DFT results

rVV10 gives InCl3 (indium trichloride) (C2/m) an atomic volume of 26.8 Å³/atom.
HSE06+D3 predicts that ZrIrSn (P-62c) has an atomic volume of 18.2 Å³/atom. In the lab, ZrIrSn (P-62m) shows a volume of 18.88 Å³/atom (diffraction).
PBE+D3 gives Sr2CuO2Br2 (I4/mmm) an atomic volume of 19.4 Å³/atom. In the lab, it shows a volume of 19.50 Å³/atom (diffraction).
LAK gives EuTiO3 (europium titanium oxide) (Pm-3m) an atomic volume of 12.1 Å³/atom. Measurements on EuTiO3 (Pm-3m) find a volume of 11.91 Å³/atom (diffraction).
revPBE+D3 gives chalcopyrite silver indium ditelluride an atomic volume of 33.0 Å³/atom. Experimentally, it has a volume of 33.02 Å³/atom (diffraction).
HSE06 gives CdSb-type zinc monoantimonide an atomic volume of 24.7 Å³/atom. In experiments on it, the volume is 24.41 Å³/atom (diffraction).
HSEsol gives Ba (barium metal) (Im-3m) an atomic volume of 63.0 Å³/atom. Experimentally, it has a volume of 62.50 Å³/atom (5 K, diffraction).
r²SCAN gives columbite nickel(II) niobate an atomic volume of 11.1 Å³/atom. Measurements on NiNb2O6 (Pbcn) find a volume of 11.09 Å³/atom (diffraction).
vdW-DF3-opt2 predicts that Cs2Ag2TiS4 (P42/mcm) has an atomic volume of 27.0 Å³/atom. When it is measured, the volume is 27.35 Å³/atom (153 K, diffraction).
optB88-vdW gives CsCl-type caesium auride (Pm-3m) an atomic volume of 38.5 Å³/atom. In the lab, CsAu (Pm-3m) shows a volume of 38.71 Å³/atom (diffraction).
SCAN predicts that berndtite (tin(IV) sulfide) (P-3m1) has an atomic volume of 24.0 Å³/atom.
HSE06 gives Cs2Hg6S7 (P42nm) an atomic volume of 28.3 Å³/atom. Measurements on it find a volume of 27.62 Å³/atom (215 K, diffraction).